DFT results

Task: estimate the rSCAN result for beta′-NbRu (at 12 GPa).
Answer: average volume per atom 15.1 Å³ per atom
In the lab, NbRu (P4/mmm) at ambient pressure shows a volume of 15.21 Å³/atom (diffraction).

Q: What does DFT-PBEsol give for Fe3Mn2Pt3 (Pmm2, #25) (on the lattice of Mn2Fe3Co3)?
A: The N(E) within ~0.2 eV of E_F is 1.015 states/eV per atom, the spin polarization P close to the Fermi level is -2.15 % and the largest local magnetic moment (spin contribution) is 1.284 Bohr magnetons.

Task: estimate the DFT-PBE result for TaCrC2 (P-6m2).
Answer: computed bandgap energy 0.00 eV

Q: What does DFT-PBE give for Tl (P63/mmc, #194)?
A: The computed bandgap energy is 0.00 eV.
In experiments on it, the band gap is 0 eV (a metal, no gap).

Task: estimate the PET-OMat-S (machine-learned potential) result for ScCrH2 (Pmmm) (remark: without LO-TO splitting).
Answer: top zone-centre optical mode 1442 cm-1

Q: What does DFT-PBEsol give for a two-dimensional structure of MoReTe4 (+2.4% uniaxial strain along a shortest lattice vector, other dimensions held)?
A: The computed bandgap energy is 0.00 eV.

Task: estimate the DFT-PBEsol result for Ge2O8SiZr (C2, #5).
Answer: ΔE_f -2.28 eV atom⁻¹

Task: estimate the rev-vdW-DF2 result for PtS2Se4Sn2 (P3m1, #156).
Answer: a 3.773 Å, c-axis length 16.93 Å, volumetric mass density 6.465 g/cc and mean NN distance 2.621 Å

Q: What does PET-MAD-S 1.6 (machine-learned potential) give for In3Al2GaSb3As3 (Cm)?
A: The ΔE_f is -0.27 eV atom⁻¹.

Task: estimate the DFT-PBEsol result for CoFe3NiPd (Amm2, #38) (-0.75% uniaxial strain along [001]).
Answer: average volume per atom 11.6 Å³ per atom

Q: What does DFT-PBEsol give for GeHf2O8Zr (P2/m, #10) (-1% biaxial strain in the (001) plane)?
A: The computed direct band gap is 2.613 eV.

Task: estimate the optB88-vdW result for CoIr (R-3m, #166) (-2.4% uniaxial strain along [0001]).
Answer: N(E) within ~0.4 eV of E_F 1.298 states/eV per atom and largest local magnetic moment (spin contribution) 1.304 Bohr magnetons

Q: What does r2SCAN+D4 give for a two-dimensional structure of AsPSb2Se8?
A: The VBM depth below vacuum is 5.44 eV.

Q: What does DFT-PBE give for Mn2Sn2Sr (Cmcm, #63)?
A: The largest local magnetic moment (spin contribution) is 3.350 Bohr magnetons.

Q: What does GLLB-SC give for SnZnS2 (R3m)?
A: The conduction-band effective mass is 0.53 mₑ.

Q: What does DFT-PBE give for FeIrMn2 (Fm-3m, #225) (-0.5% uniaxial strain along [001])?
A: The average volume per atom is 12.7 Å³ per atom.